Calculated properties

Compound, Space group, System, Method, Remark, Result, measured
GaB2P2Sb, P3m1, at 20 GPa, r2SCANh, "doubtful: the step to a band edge, which was taken from another method's bands, may not hold here", theoretical minimum direct band gap 1.479 eV, -
CsKRb₂Mg₄Sb₄, "I4mm, No. 107", -, vdW-DF2, -, theoretical minimum direct band gap 0.905 eV, -
Ca2AuP, Fm-3m, -, r2SCAN, -, theoretical minimum direct band gap 0.740 eV, -
Si2S3O, C2, +1% biaxial strain in the (010) plane, r2SCAN, -, theoretical minimum direct band gap 3.783 eV, -
Ag₃Tl₂BiO₆, "C2/m, No. 12", (100) in-plane biaxial strain of +1.6%, PBE0-1/3+SOC, -, theoretical minimum direct band gap 3.686 eV; total energy per atom referenced to zero strain 2.854 meV atom⁻¹; average in-plane stress (tensile positive) 1.729 GPa, -
Ga3AlP2Sb2, R3m, -, HSE12s+SOC, doubtful: the gap is so narrow that the bands may be crossed or inverted, theoretical minimum direct band gap 0.107 eV, -
Al4CN2O, I-42m, -, HSE06, -, theoretical minimum direct band gap 3.580 eV, -
In₂Al₂P₃As, "R3m, No. 160", (0001) in-plane biaxial strain of +3%, LDA, -, theoretical minimum direct band gap 0.590 eV, -
In₂GaAlP₄, "I-42m, No. 121", -, B1WC, -, theoretical minimum direct band gap 2.149 eV, -
GaAlB₂N₄, "Cm, No. 8", -, HSE06, -, theoretical minimum direct band gap 4.913 eV, -
Ga₂Se₃, "I4₁md, No. 109", (001) in-plane biaxial strain of -1.2%, LDA, -, theoretical minimum direct band gap 1.666 eV, "unstrained Ga2Se3 (α, sphalerite, F-43m): smallest direct gap = 2.1 eV"
KTlGeCl₆, "F-43m, No. 216", fixed CsKGeCl₆ cell, r2SCANh, -, theoretical minimum direct band gap 3.350 eV, -
GaVO₄, "I-4, No. 82", -, HSEsol, -, theoretical minimum direct band gap 5.295 eV, -
α-cristobalite GeO₂, -, +0.75% uniaxial deformation along [100], HISS, -, theoretical minimum direct band gap 6.823 eV; total energy per atom referenced to zero strain 0.122 meV atom⁻¹; tension-positive uniaxial stress 0.335 GPa, "unstrained GeO2 (rutile, P42/mnm): band gap = 4.6 eV (single crystal, spectroscopic ellipsometry)"
ZnTe, F-43m, -0.8% uniaxial strain along [111], PBEsol, -, theoretical minimum direct band gap 1.211 eV, unstrained ZnTe (F-43m): band gap = 2.26 eV (bulk)
theta-Al₂O₃, -, "+2% equibiaxial strain in (001), other strain components zero", CAM-B3LYP, -, theoretical minimum direct band gap 9.845 eV, "unstrained Al2O3 (sapphire, R-3c): band gap = 8.86 eV (perpendicular orientation)"
Zn4SSeTe2, Cm, -, LDA, -, theoretical minimum direct band gap 0.346 eV, -
BaBiO₂Br, "I4mm, No. 107", -, evGW0@r2SCAN, -, theoretical minimum direct band gap 3.521 eV, -
RbNaS, "P4/nmm, No. 129", -, DD-PBE0, -, theoretical minimum direct band gap 4.285 eV, -
ZnWN₂, "P6₃mc, No. 186", -, HSE06, doubtful, theoretical minimum direct band gap 1.892 eV, -
InGaSSe, "R3m, No. 160", "-3% equibiaxial strain in (0001), other strain components zero", HSE06+D3(BJ), -, theoretical minimum direct band gap 2.065 eV, -
HfTiSe₄, "P2/m, No. 10", "+2% equibiaxial strain in (100), other strain components zero", HSEsol, -, theoretical minimum direct band gap 0.730 eV, -
reidite (ZrSiO₄), -, external pressure of 10 GPa, HSE06, -, theoretical minimum direct band gap 6.197 eV, -
LaYO₄, "P1, No. 1", -, HSE06, -, theoretical minimum direct band gap 4.803 eV, -